{"formula": "Pt", "sg": "Fm-3m", "xc": "PET-OMat-S (machine-learned potential)", "longitudinal acoustic velocity (polycrystalline average) [km/s]": 3.879, "polycrystalline transverse sound velocity [km/s]": 1.491, "Debye temperature from elastic constants [K]": 201.3, "observed": "longitudinal speed of sound 3.96 km/s (298 K), transverse speed of sound 1.79 km/s (ultrasonic), Debye temperature 240 K (low-temperature value)"}
{"formula": "Ni₂Si₃Ge", "sg": "Pn3̄m, #224", "xc": "MACE-MPA-0 (machine-learned potential)", "longitudinal acoustic velocity (polycrystalline average) [km/s]": 6.075, "polycrystalline transverse sound velocity [km/s]": 2.824, "Debye temperature from elastic constants [K]": 391.8}
{"formula": "SnFe₂", "sg": "P3̄m1, #164", "xc": "GGA-PBEsol", "longitudinal acoustic velocity (polycrystalline average) [km/s]": 4.558, "polycrystalline transverse sound velocity [km/s]": 1.954, "Debye temperature from elastic constants [K]": 271.3}
{"formula": "NbCu2Al", "sg": "Fm-3m", "xc": "PET-OMat-S (machine-learned potential)", "longitudinal acoustic velocity (polycrystalline average) [km/s]": 5.185, "polycrystalline transverse sound velocity [km/s]": 2.188, "Debye temperature from elastic constants [K]": 303.8}
{"formula": "BaSb", "sg": "C2/m, #12", "xc": "GGA-PBEsol", "longitudinal acoustic velocity (polycrystalline average) [km/s]": 3.041, "polycrystalline transverse sound velocity [km/s]": 1.661, "Debye temperature from elastic constants [K]": 163.8}
{"formula": "PbW₃", "sg": "Pm3̄n, #223", "case": "fixed W₃Ge cell", "xc": "PET-OMAD-S (machine-learned potential)", "longitudinal acoustic velocity (polycrystalline average) [km/s]": 5.288, "polycrystalline transverse sound velocity [km/s]": 2.597, "Debye temperature from elastic constants [K]": 350.9}
{"formula": "PrKS₂", "sg": "R3̄m, #166", "xc": "GGA-PBEsol", "longitudinal acoustic velocity (polycrystalline average) [km/s]": 4.437, "polycrystalline transverse sound velocity [km/s]": 2.573, "Debye temperature from elastic constants [K]": 284.1}
{"formula": "Y₂Se₃", "sg": "Ia3̄, #206", "xc": "MACE-MPA-0 (machine-learned potential)", "longitudinal acoustic velocity (polycrystalline average) [km/s]": 4.104, "polycrystalline transverse sound velocity [km/s]": 2.176, "Debye temperature from elastic constants [K]": 234.3}
{"formula": "Ru₆AgCo", "sg": "P2/m, #10", "xc": "GGA-PBEsol", "longitudinal acoustic velocity (polycrystalline average) [km/s]": 6.317, "polycrystalline transverse sound velocity [km/s]": 3.550, "Debye temperature from elastic constants [K]": 494.6}
{"formula": "Mo15Ru", "sg": "Pm-3m", "xc": "PET-OMat-S (machine-learned potential)", "longitudinal acoustic velocity (polycrystalline average) [km/s]": 6.178, "polycrystalline transverse sound velocity [km/s]": 3.243, "Debye temperature from elastic constants [K]": 431.4}
{"formula": "C15 Co₂Zr", "xc": "EAM (force field)", "longitudinal acoustic velocity (polycrystalline average) [km/s]": 5.451, "polycrystalline transverse sound velocity [km/s]": 2.771, "Debye temperature from elastic constants [K]": 384.7, "observed": "Debye temperature 420 K (from elastic constants)"}
{"formula": "MnMg₆O₈", "sg": "Fm3̄m, #225", "xc": "PET-OMat-S (machine-learned potential)", "longitudinal acoustic velocity (polycrystalline average) [km/s]": 8.636, "polycrystalline transverse sound velocity [km/s]": 5.253, "Debye temperature from elastic constants [K]": 797.7}
{"formula": "Al₂MnTa", "sg": "P4/mmm, #123", "xc": "r²SCAN", "remark": "doubtful: it relaxed to a cell whose proportions differ from the given one's by over 8%", "longitudinal acoustic velocity (polycrystalline average) [km/s]": 5.455, "polycrystalline transverse sound velocity [km/s]": 3.174, "Debye temperature from elastic constants [K]": 422.7}
{"formula": "Fe3Ir13", "sg": "Amm2", "xc": "GGA-PBEsol", "longitudinal acoustic velocity (polycrystalline average) [km/s]": 5.396, "polycrystalline transverse sound velocity [km/s]": 3.186, "Debye temperature from elastic constants [K]": 441.0}
{"formula": "ScTiO₃", "sg": "Pm3̄m, #221", "xc": "PET-OMat-S (machine-learned potential)", "longitudinal acoustic velocity (polycrystalline average) [km/s]": 8.029, "polycrystalline transverse sound velocity [km/s]": 3.634, "Debye temperature from elastic constants [K]": 541.9}
{"formula": "Mo₄Co₃AlNb₈", "sg": "Pm3̄m, #221", "xc": "MACE-MPA-0 (machine-learned potential)", "longitudinal acoustic velocity (polycrystalline average) [km/s]": 5.791, "polycrystalline transverse sound velocity [km/s]": 2.728, "Debye temperature from elastic constants [K]": 363.7}
{"formula": "AlIrNbLi", "sg": "F4̄3m, #216", "xc": "PET-OMat-S+D3(BJ) (machine-learned potential)", "longitudinal acoustic velocity (polycrystalline average) [km/s]": 5.857, "polycrystalline transverse sound velocity [km/s]": 3.318, "Debye temperature from elastic constants [K]": 453.5}
{"formula": "PbHgDy", "sg": "F4̄3m, #216", "xc": "MACE-MPA-0 (machine-learned potential)", "longitudinal acoustic velocity (polycrystalline average) [km/s]": 2.218, "polycrystalline transverse sound velocity [km/s]": 0.803, "Debye temperature from elastic constants [K]": 87.78}
{"formula": "L12 Ni₃Ge", "case": "fixed Mn₃Ge cell", "xc": "PET-OMat-S (machine-learned potential)", "longitudinal acoustic velocity (polycrystalline average) [km/s]": 5.121, "polycrystalline transverse sound velocity [km/s]": 2.800, "Debye temperature from elastic constants [K]": 403.6}
{"formula": "Cs₂MgSiTeSe₃", "sg": "Cm, #8", "xc": "GGA-PBEsol", "longitudinal acoustic velocity (polycrystalline average) [km/s]": 2.757, "polycrystalline transverse sound velocity [km/s]": 1.510, "Debye temperature from elastic constants [K]": 157.6}
{"formula": "Ga₂Rh", "sg": "Fm3̄m, #225", "xc": "PET-OMat-S (machine-learned potential)", "longitudinal acoustic velocity (polycrystalline average) [km/s]": 3.986, "polycrystalline transverse sound velocity [km/s]": 1.216, "Debye temperature from elastic constants [K]": 159.4}
{"formula": "ZrV3Rh12", "sg": "Im-3m", "xc": "PET-MAD-S 1.6 (machine-learned potential)", "longitudinal acoustic velocity (polycrystalline average) [km/s]": 6.065, "polycrystalline transverse sound velocity [km/s]": 3.455, "Debye temperature from elastic constants [K]": 476.0}
{"formula": "cubic perovskite NpBaO₃", "xc": "GGA-PBEsol", "longitudinal acoustic velocity (polycrystalline average) [km/s]": 4.939, "polycrystalline transverse sound velocity [km/s]": 2.580, "Debye temperature from elastic constants [K]": 336.6}
{"formula": "Ni₇Mn", "sg": "R3̄m, #166", "xc": "GGA-PBEsol", "longitudinal acoustic velocity (polycrystalline average) [km/s]": 6.174, "polycrystalline transverse sound velocity [km/s]": 3.311, "Debye temperature from elastic constants [K]": 501.4}